orthorhombic Sb2Se3, +3% biaxial strain parallel to (100) by PBE+D3(BJ) → cell volume per atom 27.3 Å³ per atom; vs experiment: unstrained Sb2Se3 (Pnma): volume = 27.09 Å³/atom (diffraction)
Fe3Co2Mn (P-3m1), +2% biaxial strain in the (10-10) plane, other dimensions held by AM05 → density of states N(E) averaged over approximately EF ± 0.2 eV 0.994 states/eV per atom, spin polarisation in the vicinity of the Fermi level 28.92 %, largest on-site spin moment 2.621 μ_B
high quartz (SiO2), -0.8% biaxial strain parallel to (11-20) by PBE → elastic strain energy 1.306 meV per atom, ⟨σ∥⟩ (tension positive) -1.672 GPa
Ca2OsH6 (Fm-3m, cubic), -1% biaxial strain parallel to (110) by PBE → calculated minimum vertical band gap 2.756 eV
SrAg4PbO4 (C2, monoclinic), +1.5% biaxial strain parallel to (010) by HSE06 → calculated bandgap 2.94 eV
Cr2CGe MAX phase by r2SCAN → cell volume per atom 11.0 Å³ per atom
HfNbN2 (Cm, monoclinic) by PBEsol → formation enthalpy -1.60 eV/atom
ordered Sc0.5Ga0.5N (P3m1, trigonal), +4.5% biaxial strain parallel to (11-20) by PBEsol → elastic strain energy 40.00 meV per atom, ⟨σ∥⟩ (tension positive) 11.27 GPa